First-principles data

DFT (r2SCAN) predicts that hexagonal Mn₃Ge (P6₃/mmc, hexagonal) (ε_biax = +2.4% in the (0001) plane) has a lattice constant a of 5.584 Å, a lattice constant c of 4.360 Å, a density of 6.699 g/cm³, a mean distance to the nearest neighbour of 2.699 Å, a shortest distance from Mn to its first shell of neighbours of 2.699 Å and a longest distance from Mn to its first shell of neighbours of 2.827 Å. As measured, unstrained Mn3Ge (hexagonal DO19, P63/mmc) has a = 5.36, c = 4.32 Å. DFT (r2SCAN) predicts that rhombohedral Sc₃In₃GaN₇ (R3m, rhombohedral) has a lattice constant a of 3.208 Å, a lattice constant c of 54.80 Å, a density of 6.601 g/cm³, a mean distance to the nearest neighbour of 2.249 Å, a shortest distance from Ga to its first shell of neighbours of 2.186 Å and a longest distance from Ga to its first shell of neighbours of 2.188 Å. DFT (PBEsol) predicts that orthorhombic InS (Pnnm, orthorhombic) has a lattice constant a of 4.370 Å, a lattice constant b of 10.70 Å, a lattice constant c of 3.949 Å, a density of 5.285 g/cm³ and a mean distance to the nearest neighbour of 2.517 Å. In experiments on it, a = 4.443, b = 10.642, c = 3.94 Å (diffraction, on the paper's own axes) and the density is 5.2 g/cm³ (orthorhombic, 298 K). DFT (r2SCAN) gives monoclinic SrLaAgSe₃ (C2/m, monoclinic) a lattice constant a of 18.82 Å, a lattice constant b of 4.255 Å, a lattice constant c of 8.712 Å, a density of 5.607 g/cm³, a mean distance to the nearest neighbour of 2.892 Å and a β of the conventional cell of 104.1 °. DFT (r2SCAN) predicts that cubic BaNbO₃ (at a pressure of 5 GPa) has a lattice constant a of 4.064 Å, a density of 6.881 g/cm³, a mean distance to the nearest neighbour of 2.201 Å, a shortest distance from O to its first shell of neighbours of 2.032 Å, a longest distance from O to its first shell of neighbours of 2.032 Å and a change in volume of -2.528 %. Experimentally, BaNbO3 (perovskite, Pm-3m) at ambient pressure has a = 4.093 Å (second of two samples, powder diffraction). rVV10 gives monoclinic IO₂F (Cc, monoclinic) (ε_biax = +3% in the (010) plane) a lattice constant a of 8.733 Å, a lattice constant b of 5.376 Å, a lattice constant c of 5.985 Å, a density of 4.474 g/cm³, a mean distance to the nearest neighbour of 1.881 Å and a shortest distance from O to its first shell of neighbours of 1.789 Å. DFT (r2SCAN) predicts that Ca6SnS8 (Fm-3m) has a lattice constant a of 11.34 Å, a density of 2.808 g/cm³ and a mean distance to the nearest neighbour of 2.726 Å. DFT (PBEsol) gives rhombohedral Sb₃Se₂ (R3̄m, rhombohedral) a lattice constant a of 4.059 Å, a lattice constant c of 28.30 Å, a density of 6.455 g/cm³ and a mean distance to the nearest neighbour of 2.870 Å. DFT (r2SCAN) predicts that cubic BN (F4̄3m, cubic) (ε_biax = -1% in the (111) plane) has a lattice constant a of 3.591 Å, a density of 3.560 g/cm³, a mean distance to the nearest neighbour of 1.551 Å, a shortest distance from N to its first shell of neighbours of 1.551 Å, a longest distance from N to its first shell of neighbours of 1.566 Å and a strain normal to the (111) plane of 0.158 %. In the lab, unstrained BN (c-BN, F-43m) shows a = 3.616 Å (298 K, X-ray structural analysis). In the lab, unstrained BN (cubic (zincblende), F-43m) shows a density of 3.5 g/cm³ (X-ray lattice constant). DFT (r2SCAN) predicts that cubic Hf₂CuGa (Fm3̄m, cubic) has a lattice constant a of 6.517 Å, a density of 11.77 g/cm³ and a mean distance to the nearest neighbour of 2.822 Å. DFT (PBEsol) predicts that Cu4SnGeS6 (Cm) (+1% biaxial strain in the (100) plane) has a lattice constant a of 6.457 Å, a lattice constant b of 11.34 Å, a lattice constant c of 6.558 Å, a density of 4.656 g/cm³, a mean distance to the nearest neighbour of 2.278 Å and a shortest distance from S to its first shell of neighbours of 2.256 Å. DFT (r2SCAN) predicts that Ta2NbWRu2 (Cmmm) has a lattice constant a of 4.464 Å, a lattice constant b of 13.56 Å, a lattice constant c of 3.187 Å, a density of 14.48 g/cm³, a mean distance to the nearest neighbour of 2.741 Å and a shortest distance from Ru to its first shell of neighbours of 2.740 Å. hybrid DFT (HSE06) gives rhombohedral AuAgF₆ (R3̄, rhombohedral) (remark: doubtful: two programs disagree under PBEsol) a lattice constant a of 5.773 Å. As measured, it has a = 5.283, c = 15.053 Å. DFT (r2SCAN) gives cubic Sc₄As₃Se (Pm3̄m, cubic) a lattice constant a of 5.466 Å, a density of 4.918 g/cm³ and a mean distance to the nearest neighbour of 2.733 Å. DFT (r2SCAN) gives tetragonal TaRhNi₂ (P4/mmm, tetragonal) a lattice constant a of 3.697 Å, a lattice constant c of 3.778 Å, a density of 12.90 g/cm³ and a mean distance to the nearest neighbour of 2.614 Å. DFT (r2SCAN) predicts that trigonal AgAl₅ (P3̄m1, trigonal) has a lattice constant a of 2.859 Å, a lattice constant c of 13.68 Å, a density of 4.161 g/cm³ and a mean distance to the nearest neighbour of 2.814 Å. DFT (r2SCAN) predicts that fluorite-type CoSi₂ (uniaxial strain ∥ [111]: -2%) has a lattice constant a of 5.299 Å, a density of 5.141 g/cm³, a mean distance to the nearest neighbour of 2.278 Å, a shortest distance from Si to its first shell of neighbours of 2.278 Å, a longest distance from Si to its first shell of neighbours of 2.300 Å and a mean transverse strain of 0.541 %. In the lab, unstrained CoSi2 (Fm-3m) shows a = 5.365 Å. In the lab, unstrained CoSi2 (cubic, Fm-3m) shows a density of 4.9 g/cm³ (298 K). DFT (PBEsol) predicts that tetragonal TiMoRu₆ (P4/mmm, tetragonal) has a lattice constant a of 3.813 Å, a lattice constant c of 7.598 Å, a density of 11.28 g/cm³ and a mean distance to the nearest neighbour of 2.681 Å. DFT (r2SCAN) predicts that rhombohedral KNa₂LaI₆ (R3, rhombohedral) has a lattice constant a of 8.198 Å, a lattice constant c of 22.49 Å, a density of 3.751 g/cm³, a mean distance to the nearest neighbour of 3.216 Å, a shortest distance from Na to its first shell of neighbours of 3.179 Å and a longest distance from Na to its first shell of neighbours of 3.308 Å. DFT (r2SCAN) gives orthorhombic ordered AlP₀.₈As₀.₂ (Imm2, orthorhombic) (at a pressure of 2 GPa) a lattice constant a of 3.870 Å, a lattice constant b of 19.35 Å, a lattice constant c of 5.470 Å, a density of 2.706 g/cm³, a mean distance to the nearest neighbour of 2.360 Å and a shortest distance from Al to its first shell of neighbours of 2.351 Å. DFT (r2SCAN) gives Ga3Al2N4P (Cm) a lattice constant a of 10.86 Å, a lattice constant b of 3.285 Å, a lattice constant c of 8.046 Å, a density of 4.691 g/cm³, a mean distance to the nearest neighbour of 1.967 Å and a β of the conventional cell of 120.3 °. hybrid DFT (HSE06) gives monoclinic Sr₄CdHgAs₄ (Cm, monoclinic) a lattice constant a of 16.96 Å, a lattice constant b of 4.462 Å, a lattice constant c of 7.664 Å, a density of 5.514 g/cm³, a mean distance to the nearest neighbour of 2.886 Å and a β of the conventional cell of 90.09 °. DFT (r2SCAN) gives tetragonal TiPt₆Pd (P4/mmm, tetragonal) (at a pressure of 10 GPa) a lattice constant a of 5.488 Å, a lattice constant c of 3.866 Å, a density of 18.89 g/cm³, a mean distance to the nearest neighbour of 2.718 Å, a shortest distance from Pt to its first shell of neighbours of 2.700 Å and a longest distance from Pt to its first shell of neighbours of 2.788 Å. DFT (r2SCAN) gives Si4CGe3 (Amm2) a lattice constant a of 3.745 Å, a lattice constant b of 7.440 Å, a lattice constant c of 10.59 Å, a density of 3.851 g/cm³, a mean distance to the nearest neighbour of 2.164 Å and a mean distance from Si to its nearest neighbour of 2.130 Å.